DFT results

ScLiS2 in P3m1; PBEsol (remark: without LO-TO splitting); highest-frequency Γ mode without LO–TO splitting: 411 1/cm
Ti3TaNb2W3Al3 in Imm2, -1% biaxial strain in the (001) plane; r2SCAN (remark: without LO-TO splitting); highest-frequency Γ mode without LO–TO splitting: 347 1/cm
Ti6N in P-31m; PET-MAD-S 1.6 (machine-learned potential); wavenumber of the lowest-lying optical phonon at the Brillouin zone centre (negative if imaginary): 152.1 1/cm
Ti3WCN3 in P4/mmm; mBEEF; mean atomic volume: 9.6 Å^3/atom
LaYAgZn in F-43m; HSE06; calculated E_gap: 0.00 eV
zinc-blende beryllium telluride, -2.25% uniaxial strain along [110], other dimensions held; PBEsol+D3(BJ)+SOC; calculated E_gap: 1.27 eV; vs measured: unstrained BeTe (zinc blende, F-43m): band gap 2.8 eV (300 K, indirect, optical reflection)
ordered In0.6Ga0.4P in I-4m2; GFN1-xTB (tight binding); elastic stiffness constant C44: 39.59 GPa; VRH Poisson's ratio: 0.312; empirically predicted hardness HV: 4.675 GPa; polycrystalline longitudinal sound velocity: 5.113 km/s; polycrystalline transverse sound velocity: 2.675 km/s; elastic-constant Debye temperature TD: 306.7 K
15R-silicon carbide, at 20 GPa; r2SCAN; wavenumber of the lowest-lying optical phonon at the Brillouin zone centre (negative if imaginary): 171.2 1/cm; mean electronic dielectric constant ε∞: 6.446; directionally averaged long-wavelength refractive index: 2.539; linear birefringence (e-ray index minus o-ray index): 0.045; vs measured: SiC (15-layer polytype, R3m): size of the birefringence 0.0474 (doped, at 584 nm, interference fringes in a prism); SiC (15R, R3m) at ambient pressure: electronic permittivity 6.52 (in the basal plane, 300 K), refractive index 2.69 (at 589.5 nm, along c, 300 K)
KRbCl2F2 in Cmcm; SevenNet-l3i5 (machine-learned potential); B0: 16 GPa
Al3Si in Pm-3m, on the lattice of Al3Ge; vdW-DF2; calculated E_gap: 0.00 eV
SnSi7 in R3, +1.5% biaxial strain in the (0001) plane; MACE-MPA-0 (machine-learned potential); mean atomic volume: 20.4 Å^3/atom
TiIn4N5 in I-4m2; r2SCAN; mean atomic volume: 14.9 Å^3/atom